Computed values

At the PBEsol level, rock-salt YS (Fm-3m) shows a cell volume per atom of 20.3 Å3/atom. Experimentally, it has a volume of 20.65 Å³/atom (diffraction).
According to HSE06, hexagonal CrMoPt6 (P-6m2) has a computed energy gap of 0.00 eV.
According to PBEsol, monoclinic Ga2Ge2O7 (C2/c) (remark: doubtful) has a direction-averaged hole mass m_h (harmonic mean) of 7.321 m_0.
According to r2SCAN, tetragonal Cs2Lu2Bi2S (I4/mmm) (under uniaxial strain of +0.8% in the [100] direction) has a lattice parameter c of 19.81 angstrom, a density of 6.619 g/cm^3, an avg. NN distance r_NN of 3.072 angstrom, a shortest S–neighbor distance in the first coordination shell of 2.585 angstrom, a distance from sulfur to the furthest atom in its first coordination sphere of 2.610 angstrom and a mean transverse normal strain of -0.154 %.
At the r²SCAN+rVV10 level, monoclinic ordered GeSe0.25Te0.75 (Pm) shows a shortest Te–neighbor distance in the first coordination shell of 2.795 angstrom and a distance from tellurium to the furthest atom in its first coordination sphere of 3.305 angstrom.
According to PBEsol+DMFT, MnCuCo4Sn2 (P4/mmm) (-0.75% biaxial strain in the (001) plane) has a maximum PM-phase persistent d-shell moment of 3.252 μB and a maximum instantaneous local moment of a d shell of 3.463 μB.
At the PET-OMat-S (machine-learned potential) level, monoclinic Cr3FeCo4 (P2/m) shows a cell volume per atom of 10.6 Å3/atom.
At the MACE-MPA-0 (machine-learned potential) level, tetragonal CeYLi4In2 (P4/mmm) shows a formation energy per atom of -0.25 eV per atom.
According to HSE06, orthorhombic Hf3Ga3Al2 (Pmmm) has a computed energy gap of 0.00 eV.
At the HSE06+D3 level, monoclinic C8H6S2 (P2_1/c) shows a computed energy gap of 3.50 eV.
According to HISS, orthorhombic Mn2Ni4PtPd (Pmmm) (ε_biax = +0.75% in the (001) plane) has a cell volume per atom of 14.0 Å3/atom.
According to HSE06+BSE, monoclinic Mg5B3O9F (Cm) has an index of refraction n at a wavelength of 589 nm accounting for electron-hole attraction of 1.718.